Ti₃ZnLi₂O₈ (No. 198), (001) in-plane biaxial strain of +0.8% | DFT-PBEsol | frequency of the lowest Γ-point optical mode (negative values denote imaginary frequencies) 90.67 1/cm | average electronic part of the relative permittivity 4.984 | directionally averaged long-wavelength refractive index 2.233
LiAgBa₂Te₂F₂ (No. 115) | hybrid DFT (HSE06) | calculated minimum direct energy gap 2.912 eV | direction-averaged hole mass m_h (harmonic mean) 0.547 m_e
In₂CuPdNi₂ (No. 187) | DFT-PBEsol | DOS within ~0.2 eV of E_F 0.483 states/eV per atom | C11 192.6 GPa | C12 204.3 GPa | C13 58.95 GPa | C33 287.8 GPa | C44 13.61 GPa
RbOsF6 (R-3m) | MS-B86bl | atomic volume 20 A^3/atom
ScYTe (No. 129) | SG4 | DOS within ~0.2 eV of E_F 0.913 states/eV per atom | VRH shear modulus G 37.61 GPa | Hill Young's modulus E_H 96.73 GPa | C11 103.1 GPa | C12 70.13 GPa | C13 50.76 GPa
SnNi₅ (No. 65) | DFT-PBEsol | calculated band gap 0.0 eV
CuAg₂SbS₄ (No. 121) | PET-MAD-S 1.6 (machine-learned potential) | VRH shear modulus G 17.40 GPa | Hill Young's modulus E_H 47.58 GPa | C11 69.67 GPa | C12 50.65 GPa | C13 54.55 GPa | C33 84.26 GPa
Sc₆Lu₂SbAs₇ (No. 44), uniaxially strained by +1% along [010] | DFT (r2SCAN) | lattice parameter along the a axis 7.896 Å | unit-cell parameter b 11.27 Å | length of lattice vector c 7.893 Å | mass per unit volume 5.986 g/cm^3 | average nearest-neighbour interatomic distance 2.759 Å | minimum first-shell distance around Sb 2.821 Å
Pd₂Ti (No. 139) | MEAM (force field) | atomic volume 15 A^3/atom
BaSrLaTaO6 (Cm), +1.5% uniaxial strain along [001] | DFT (r2SCAN) | calculated band gap 4.2 eV
Ga₂Cu₂YBa (No. 164), uniaxially strained by +1.2% along [1-100] | DFT (r2SCAN) | DOS within ~0.2 eV of E_F 0.624 states/eV per atom | elastic strain energy 0.763 meV atom⁻¹ | uniaxial normal stress (compression negative) 0.881 GPa
VNaBr₆ (No. 216) | PET-OMat-S (machine-learned potential) | frequency of the lowest Γ-point optical mode (negative values denote imaginary frequencies) -67.88 1/cm
GaIn₃Sr₂O₈ (No. 166) | hybrid DFT (HSE06) (remark: doubtful) | direction-averaged hole mass m_h (harmonic mean) 1.908 m_e
In3S4 (C2/m) | hybrid DFT (HSE06) | atomic volume 23 A^3/atom; vs lab value: In3S4 (Fd-3m): volume = 22.02 Å³/atom (diffraction)
SrCsH₃ (No. 221), uniaxially strained by +1% along [001] | PET-OMat-S (machine-learned potential) | frequency of the lowest Γ-point optical mode (negative values denote imaginary frequencies) 55.56 1/cm
YDS (No. 227), uniaxially strained by +1% along [110] | DFT-PBEsol | calculated minimum direct energy gap 5.003 eV
CsScH2P2O8 (P21/c), +1.5% uniaxial strain along [100] | HSEsol+SOC | calculated minimum direct energy gap 7.041 eV
Mo₂CaSrO₈ (No. 82) | DFT-PBEsol | median optical transition energy 7.441 eV
Ta₅S₈ (No. 12), ε_biax = +2.4% in the (100) plane, all other strains zero | DFT (LDA) | DOS within ~0.4 eV of E_F 0.411 states/eV per atom
Y₂Co₂CSn₂ (No. 12) | SOGGA (remark: doubtful: it includes the strain energy of another functional's geometry) | formation energy from the elements -0.5 eV/atom
C₁₄H₁₄Cl₂N₂OZn (No. 2), at 3 GPa | DFT (LDA) | average electron effective mass 5.68 m_e
V2Ta3Nb2C7 (R3m) | PET-OMAD-S (machine-learned potential) | atomic volume 10 A^3/atom
hexagonal dilithium peroxide (No. 194), [1-100] axis strained by +1.5%, remaining dimensions unchanged | hybrid DFT (HSE06) | photon energy at which the absorption coefficient reaches 10 μm⁻¹ 6.979 eV | reflectance at 589 nm 5.516 % | refractive index at 589 nm 1.614 | imaginary refractive index (589 nm) 0.000 | refractive index at 193 nm 1.781 | imaginary refractive index (193 nm) 0.106
Mn6FeGaN2 (Fm-3m) | MACE-MPA-0 (machine-learned potential) | atomic volume 11 A^3/atom